Sr2Pt2In (C2/c): calculated and measured properties

Volume: calculated: GGA-PBEsol 24.45 Å³/atom; MACE-MPA-0 (machine-learned potential) 25.86 Å³/atom; GGA-PBE 25.75 Å³/atom; PET-OMat-S (machine-learned potential) 25.83 Å³/atom; r2SCAN meta-GGA 25.18 Å³/atom; r2SCAN+rVV10 24.77 Å³/atom | expt.: 24.86 Å³/atom (diffraction)